At the HISS level, YNiRh (P-6m2) shows a density of states within about 0.2 eV of the Fermi level of 0.221 states/eV per atom, a mean Fermi velocity of 4.234 10⁵ m/s, a shear modulus (Hill average) of 39.65 GPa, a Young's modulus (Hill average) of 107.6 GPa, an elastic constant C11 of 216.9 GPa and an elastic constant C12 of 150.9 GPa.
According to LDA, BaLa$_2$Mg$_3$ (P4/mmm) has a density of states within about 0.2 eV of the Fermi level of 0.894 states/eV per atom.
According to LDA, TaRu7 (P-6m2) has a density of states within about 0.2 eV of the Fermi level of 0.874 states/eV per atom.
At the rSCAN level, AuMg$_3$Si$_2$Y$_3$ (P$\bar{6}$2m) shows a density of states within about 0.2 eV of the Fermi level of 0.245 states/eV per atom.
At the r2SCAN+SOC level, Hf2CS (R3m) shows a density of states within about 0.2 eV of the Fermi level of 0.089 states/eV per atom and an energy relative to the P63/mmc structure of 18.45 meV/atom.
At the r2SCAN level, CuRhScZr (F$\bar{4}$3m) (at 3 GPa) shows a density of states within about 0.2 eV of the Fermi level of 0.678 states/eV per atom and a mean Fermi velocity of 4.297 10⁵ m/s.
According to r2SCAN+rVV10, SnZr$_2$ (Cmmm) has a density of states within about 0.2 eV of the Fermi level of 0.686 states/eV per atom.
According to LDA, ZrNbRe2 (P4/mmm) (+3.38% shear strain between [100] and [001]) has a density of states within about 0.2 eV of the Fermi level of 0.590 states/eV per atom, a mean Fermi velocity of 5.476 10⁵ m/s, an energy relative to the unstrained cell of 5.856 meV/atom and a shear stress of 3.417 GPa.
At the HSE06 level, Si$_3$Sn (Pm$\bar{3}$m) (remark: doubtful) shows a density of states within about 0.2 eV of the Fermi level of 0.388 states/eV per atom.
According to LAK, LaIrSiP (P4/nmm) has a density of states within about 0.2 eV of the Fermi level of 0.317 states/eV per atom.
At the HSE06 level, rhombohedral ErScO$_{2}$ (R$\bar{3}$m) shows a density of states within about 0.2 eV of the Fermi level of 0.811 states/eV per atom, a spin polarisation near the Fermi level of -84.04 % and a largest spin moment on one atom of 2.674 μB.
At the HSE06 level, Ga$_4$Lu$_2$Mn$_3$Ni (C222) (remark: not the ground state) shows a density of states within about 0.2 eV of the Fermi level of 0.419 states/eV per atom, a spin polarisation near the Fermi level of 20.98 % and a largest spin moment on one atom of 4.227 μB.
At the optB88-vdW level, NbWV2Ge2 (P4mm) shows a density of states within about 0.2 eV of the Fermi level of 0.752 states/eV per atom.
At the r2SCAN level, VS (vanadium monosulfide) (P$\bar{6}$m2) shows a density of states within about 0.2 eV of the Fermi level of 0.735 states/eV per atom, a mean Fermi velocity of 3.534 10⁵ m/s, a Drude plasma energy (mean over directions) of 4.602 eV, a Drude plasma energy (in the basal plane) of 4.148 eV, a Drude plasma energy (along c) of 5.397 eV and a resistivity times mean free path, ρλ (mean over directions) of 9.354 10⁻¹⁶ Ω m².
At the HSE06 level, tetrataenite (FeNi) (+3% uniaxial strain along [100], other dimensions held) shows a density of states within about 0.2 eV of the Fermi level of 0.276 states/eV per atom, a spin polarisation near the Fermi level of -20.34 %, a largest spin moment on one atom of 3.443 μB and a uniaxial stress, positive in tension of 8.458 GPa. Experimentally, unstrained FeNi (alloy, Fm-3m) has an ordered moment of 2.6 μB (for Fe, neutron diffuse scattering).
According to HSE06, PdAg5 (Cmmm) (+2.4% biaxial strain in the (100) plane, other dimensions held) has a density of states within about 0.2 eV of the Fermi level of 0.213 states/eV per atom, an energy relative to the unstrained cell of 12.13 meV/atom and a mean in-plane stress, positive in tension of 4.332 GPa.
According to MS1, L12 NbRh$_3$ has a density of states within about 0.2 eV of the Fermi level of 0.443 states/eV per atom and a mean Fermi velocity of 5.853 10⁵ m/s.
At the HSE06 level, GeSn (Pmma) shows a density of states within about 0.2 eV of the Fermi level of 0.034 states/eV per atom.
According to r2SCAN+rVV10, Ba2CuO3 (Immm) (+0.5% uniaxial strain along [001]) has a density of states within about 0.2 eV of the Fermi level of 0.114 states/eV per atom, an energy relative to the unstrained cell of 0.170 meV/atom and a uniaxial stress, positive in tension of 0.658 GPa.
According to HSE06, Au$_2$Si (Cmc2$_1$) has a density of states within about 0.2 eV of the Fermi level of 0.091 states/eV per atom and an energy relative to the Fm-3m structure of -37.70 meV/atom.
According to r2SCAN, MoNb$_4$ (I4/m) (-0.5% biaxial strain in the (001) plane) has a density of states within about 0.2 eV of the Fermi level of 1.132 states/eV per atom, an energy relative to the unstrained cell of 0.679 meV/atom and a mean in-plane stress, positive in tension of -1.146 GPa.
According to r2SCAN, AlMo7 (P4/mmm) has a density of states within about 0.2 eV of the Fermi level of 0.721 states/eV per atom.
According to OFR2, IrLaSi$_3$ (I4mm) has a density of states within about 0.2 eV of the Fermi level of 0.322 states/eV per atom.
At the LDA level, AsAuC$_2$Ta$_4$ (P$\bar{6}$m2) shows a density of states within about 0.2 eV of the Fermi level of 0.363 states/eV per atom.
At the LDA level, AuPdSn (F$\bar{4}$3m) shows a density of states within about 0.2 eV of the Fermi level of 0.467 states/eV per atom and a mean Fermi velocity of 9.419 10⁵ m/s.
According to r2SCAN, Ag$_3$NPd (Pm$\bar{3}$m) has a density of states within about 0.2 eV of the Fermi level of 0.108 states/eV per atom, a Drude plasma energy (mean over directions) of 1.867 eV and a resistivity times mean free path, ρλ (mean over directions) of 65.13 10⁻¹⁶ Ω m².
At the LDA level, MgHf2C (P63/mmc) shows a density of states within about 0.2 eV of the Fermi level of 0.664 states/eV per atom.
According to r2SCAN+rVV10, In$_2$IrMg$_4$Pd (P$\bar{6}$m2) (on the lattice of Mg4IrNiIn2) has a density of states within about 0.2 eV of the Fermi level of 0.470 states/eV per atom.
At the r2SCAN+SOC level, Hg$_4$Se$_4$SnTe (I$\bar{4}$m2) shows a density of states within about 0.2 eV of the Fermi level of 0.165 states/eV per atom.
At the r2SCAN level, VMoGe4 (C2/m) shows a density of states within about 0.2 eV of the Fermi level of 0.382 states/eV per atom, a Drude plasma energy (mean over directions) of 3.545 eV and a resistivity times mean free path, ρλ (mean over directions) of 17.56 10⁻¹⁶ Ω m².
According to LDA, Cr$_2$FeMo (Fm$\bar{3}$m) (on the lattice of V2MoFe) has a density of states within about 0.2 eV of the Fermi level of 1.439 states/eV per atom, a spin polarisation near the Fermi level of 53.46 % and a largest spin moment on one atom of 1.702 μB.
According to optB88-vdW, FeNi$_4$ (I4/m) has a density of states within about 0.2 eV of the Fermi level of 1.309 states/eV per atom, a spin polarisation near the Fermi level of -73.99 % and a largest spin moment on one atom of 2.715 μB.